DFT results

3R-TaS$_2$ (#160) by PBE+D3(BJ) -> density of states within about 0.2 eV of the Fermi energy 0.730 states/eV per atom, mean carrier speed at the Fermi energy 2.784 10⁵ m/s, ħω_p (directional average) 3.047 eV, free-carrier plasma energy in the ab plane 3.704 eV, bare c-axis plasma frequency ω$_p$,c 0.653 eV, orientation-averaged ρλ product 16.13 10⁻¹⁶ Ω m²; vs measured: TaS2 (P63/mmc): plasma energy 2.98 eV (single crystal, in the basal plane, in-plane reflectivity), plasma energy 2.98 eV (roughly, in the basal plane, from the integrated optical conductivity, on a single crystal)
1T-PtSe2 (P-3m1), +2.4% uniaxial strain along [1-100] by LDA -> density of states within about 0.2 eV of the Fermi energy 0.253 states/eV per atom, energy difference ΔE with respect to the unstrained lattice 4.167 meV per atom, σ$_{uniaxial}$ (tensile > 0) 2.864 GPa
RuFe2Pt (P4/mmm), on the lattice of RuFe2Ni by PBE -> density of states within about 0.2 eV of the Fermi energy 1.485 states/eV per atom, spin polarization ratio near the Fermi energy -33.01 %, highest spin magnetic moment among all atomic sites 2.407 μB
CoRuAl$_2$ (#123), -3% uniaxial strain along [001] by r2SCAN -> density of states within about 0.2 eV of the Fermi energy 0.520 states/eV per atom, mean carrier speed at the Fermi energy 4.172 10⁵ m/s
WP (#194) by PBE -> density of states within about 0.2 eV of the Fermi energy 0.386 states/eV per atom, mean carrier speed at the Fermi energy 6.741 10⁵ m/s, E − E(WC-type) 67.27 meV per atom
Y2AlSi2 (Immm) by r2SCAN -> density of states within about 0.2 eV of the Fermi energy 0.442 states/eV per atom
PdIn$_2$Sn$_2$ (#107) by PBEsol -> density of states within about 0.2 eV of the Fermi energy 0.484 states/eV per atom
CoB (#62), -1.5% biaxial strain in the (001) plane by rev-vdW-DF2 (remark: doubtful) -> density of states within about 0.2 eV of the Fermi energy 0.146 states/eV per atom
Ba2TiMoO6 (P4/mmm), -3.6% uniaxial strain along [110] by r2SCAN+rVV10 -> density of states within about 0.2 eV of the Fermi energy 0.220 states/eV per atom
NbMoSSe$_3$ (#156) by GFN1-xTB (tight binding) -> density of states within about 0.2 eV of the Fermi energy 0.825 states/eV per atom
TiTaGe$_2$Si$_2$ (#22), +1.6% biaxial strain in the (001) plane by LDA -> density of states within about 0.2 eV of the Fermi energy 0.298 states/eV per atom, energy difference ΔE with respect to the unstrained lattice 7.225 meV per atom, mean in-plane normal stress in the tension-positive convention 4.709 GPa
KCuAs (#194) by LDA (remark: doubtful) -> density of states within about 0.2 eV of the Fermi energy 0.722 states/eV per atom